At the PBEsol level, Pd2B [Pnnm] (-2.4% biaxial strain in the (100) plane) shows a volume of 12.2 Å³/atom. Experimentally, unstrained Pd2B (Pnnm) has a volume of 12.47 Å³/atom (diffraction). According to r2SCAN+D3(BJ), Te₂O₃F₂ [P-1, no. 2] (+1% biaxial strain in the (001) plane) has a volume of 14.6 Å³/atom. According to HSE06, AlCu₄Sc [F-43m, no. 216] has a Poisson's ratio (Hill average) of 0.274, a longitudinal speed of sound in a polycrystal of 5.597 km/s, a transverse speed of sound in a polycrystal of 3.121 km/s and an elastic Debye temperature of 428.8 K. According to PBEsol, In₃AlCu₂Y₆ [I4mm, no. 107] (remark: without LO-TO splitting) has a highest zone-center phonon frequency of 234 cm-1. According to LDA, L12 AlPt₃ has a lowest optical phonon at the zone centre (negative if imaginary) of 103.0 cm⁻¹. According to PET-OMat-S (machine-learned potential), Ga5PAsSb3 [R3m] has a volume of 26.9 Å³/atom. At the r²SCAN level, Ga₄InBAs₆ [P3m1, no. 156] (on the lattice of InGa4BP6) shows a mean distance to the nearest neighbour of 2.291 Å and a mean distance from the As site to its first shell of neighbours of 2.343 Å. At the LDA level, AlHf₂Si₂ [Immm, no. 71] shows a density of states within about 0.2 eV of the Fermi level of 0.392 states/eV per atom. At the HSE06 level, Sc2GaP [Cmcm] shows a bulk modulus of 89 GPa. According to HSE06, CoCu₂I₄ [I-42m, no. 121] has a mean electron effective mass of 2.53 m_e. At the PBEsol level, MgSc₂Se₄ [R3m, no. 160] shows a formation energy of -1.41 eV/atom. According to PBEsol, GaNbO4 [F-43m] has a lowest optical phonon at the zone centre (negative if imaginary) of 24.67 cm⁻¹, a mean electronic relative permittivity of 2.443, a long-wavelength refractive index (mean over directions) of 1.563 and a birefringence (extraordinary less ordinary index) of 0.000. According to PET-MAD-S 1.6 (machine-learned potential), Y₃MgN [Pm-3m, no. 221] has a volume of 23.1 Å³/atom. At the HSE06 level, AgSbS [Pmn2₁, no. 31] shows a formation energy of -0.02 eV/atom. At the PBEsol level, PtNb₅ [Cmmm, no. 65] shows a theoretical band gap of 0.00 eV. At the mBEEF level, ZnPt₃Ca₂ [R-3m, no. 166] shows a formation energy of -0.97 eV/atom.